At the GFN1-xTB (tight binding) level, InGaAlAs3 (P3m1) (remark: without LO-TO splitting) shows a highest phonon wavenumber at q = 0 (without LO–TO splitting) of 341 cm-1.
According to DFT-r2SCAN, rock-salt barium selenide (under 2 GPa) has a volume of 35 Å^3/atom. In the lab, BaSe (Fm-3m) at ambient pressure shows a volume of 35.94 Å³/atom (diffraction).
At the GW (G0W0@PBEsol) level, CuAu-ordered InGaP2 (P-4m2) shows a calculated minimum vertical band gap of 1.378 eV. In the lab, InGaP2 (alloy, F-43m) shows a band gap of 1.9 eV (295 K).
According to DFT-PBE, wurtzite gallium arsenide (remark: without LO-TO splitting) has a highest phonon wavenumber at q = 0 (without LO–TO splitting) of 258 cm-1. Measurements on GaAs (P63mc) find a highest zone-centre phonon of 267 cm⁻¹ (nanostructure, Raman scattering at room temperature).
According to DFT-PBEsol, Ba4As2O (I4/mmm) (at the lattice parameters of Ba4Sb2O) has a bulk modulus K of 28 GPa.
According to GW (G0W0@LDA), aluminum tantalate (AlTaO4) (P-4m2) has a calculated minimum vertical band gap of 4.926 eV.
At the DFT-PBEsol level, Sr2TiSnO6 (Fm-3m) (-1% (001) biaxial strain) shows a volume of 12 Å^3/atom.
According to DFT (LDA), W2S3Se (Pmc21) (remark: doubtful: it includes the strain energy of another functional's geometry) has a total energy with respect to the Pmn21-ordered phase of -0.341 meV/atom.
According to DFT-PBEsol, ZrAg2 (I4/mmm) has a formation energy per atom of -0.1 eV per atom.
According to GFN1-xTB (tight binding), rock-salt vanadium nitride (Fm-3m) has a volume of 8 Å^3/atom. Measurements on VN (Fm-3m) find a volume of 8.82 Å³/atom (293 K, diffraction).
According to PET-OMat-S (machine-learned potential), Cd3ZnTe4 (P3m1) has a formation energy per atom of -0.5 eV per atom.
At the PET-OMat-S (machine-learned potential) level, Pt3LiPd (Cm) shows a total energy with respect to the P2/m-ordered phase of 83.16 meV/atom.
According to DFT-PBE, Mn3TeO6 (R-3) (remark: not the ground state) has a net magnetization of 1.5 μB per atom.
According to DFT-PBEsol, CoAuAg6In4 (Cm) has an average of the 12 shortest interatomic distances from the Co site of 2.877 angstrom.
At the r²SCAN+rVV10 level, Zr2Sn2S7Se (P3m1) (under 1 GPa) shows a volume of 23 Å^3/atom.
According to PBEsol+D3(BJ), Se (P3121) (+1.5% biaxial strain in the (0001) plane) has a volume of 23 Å^3/atom. As measured, unstrained Se (P3221) has a volume of 27.10 Å³/atom (diffraction).
According to EAM (force field), TiMo (Imma) has a volume of 16 Å^3/atom.
At the DFT-PBEsol level, Ba2MnVSb4 (I-4m2) (+3% (001) biaxial strain, out-of-plane dimension fixed) (remark: not the ground state) shows a DOS within ~0.2 eV of EF of 0.656 states/eV per atom, a spin polarization near the Fermi level of -12.52 %, a largest atomic spin magnetic moment of 3.273 Bohr magnetons and an average in-plane normal stress (+ tensile, − compressive) of 2.543 GPa.
According to GFN1-xTB (tight binding), SiGe (P-6m2) (uniaxial [11-20] strain of +1.6%) has a lowest zone-center optical phonon frequency (negative if imaginary) of 47.90 cm-1.
At the PET-OMat-S (machine-learned potential) level, ZrTaTi2Si4 (Pmmm) shows a lowest zone-center optical phonon frequency (negative if imaginary) of -82.86 cm-1.
At the DFT-PBEsol level, TiS (P-6m2) (-2% uniaxial strain along [0001]) shows a calculated VBM–CBM gap of 0.0 eV.
According to r²SCAN+rVV10, MoVSe4 (P-6m2) (at the lattice parameters of MoVS4) has a DOS within ~0.2 eV of EF of 0.152 states/eV per atom, a spin polarization near the Fermi level of -34.41 % and a largest atomic spin magnetic moment of 0.956 Bohr magnetons.
At the DFT-r2SCAN level, SnGeSi4 (P3m1) shows a calculated VBM–CBM gap of 0.4 eV.
At the DFT-PBE level, SnSi9 (I-4m2) shows a formation energy per atom of 0.1 eV per atom.
At the optB86b-vdW level, K2Li8TaNbO10 (P1) (+0.8% (010) biaxial strain) (remark: doubtful) shows an electron effective mass m* of 5.60 m0.
At the rev-vdW-DF2 level, MoWSe4 (P-6m2) shows a ρ_calc of 8.010 g cm⁻³, a mean distance to the closest neighbouring atom of 2.543 angstrom, a lattice parameter along the a axis of 3.303 angstrom, a cell parameter along the c axis of 13.07 angstrom and an average of the 3 shortest interatomic distances from the Se site of 2.543 angstrom.
At the DFT-PBE level, W2Mo2Ge3Si5 (Pm) (uniaxial [010] strain of +3%) shows a calculated VBM–CBM gap of 0.0 eV.
At the DFT-PBE level, Ag3Zn3Ge2 (Pmm2) (+2.4% biaxial strain in the (001) plane, other dimensions held) shows a DOS within ~0.2 eV of EF of 0.368 states/eV per atom and an average in-plane normal stress (+ tensile, − compressive) of 3.190 GPa.
At the DFT (LDA) level, Mo2SSe3 (P-3m1) (P-3m1-type order, 20% pairs of dissimilar atoms) (remark: doubtful: it includes the strain energy of another functional's geometry) shows a formation energy per atom of -0.8 eV per atom.
According to PET-OMAD-S (machine-learned potential), SbGaS2Te (Imm2) has a volume of 29 Å^3/atom.
According to DFT-PBE, Cs2PbSnBr6 (P4/mmm) (+2.4% (110) biaxial strain) has a strain along the (110) plane normal of -2.181 %.
At the DFT-PBE level, Ni4Ag3In3 (P2/m) shows a DOS within ~0.2 eV of EF of 0.598 states/eV per atom.